{"compound": "Au6Cs4S5", "space_group": "P31m, #157", "system": "+4.5% isotropic strain within the (0001) plane", "experiment": "unstrained Au6Cs4S5 (P31m): a = 10.243, c = 5.29 Å (diffraction)", "method": "GGA-PBEsol", "a [Å]": 10.73, "length of lattice vector c [Å]": 5.054, "crystallographic density D_x [g/cm³]": 6.178, "average distance from each atom to its closest neighbor [Å]": 2.651, "shortest Cs nearest-neighbour distance [Å]": 3.567, "longest Cs–X distance (X = first-shell neighbor) [Å]": 4.616}
{"compound": "NaLiC2", "space_group": "C2/c", "system": "-0.75% biaxial strain in the (001) plane", "method": "GGA-PBE", "a [Å]": 6.392, "lattice parameter b [Å]": 6.149, "length of lattice vector c [Å]": 6.167, "crystallographic density D_x [g/cm³]": 1.499, "average distance from each atom to its closest neighbor [Å]": 1.816, "shortest Li nearest-neighbour distance [Å]": 2.204}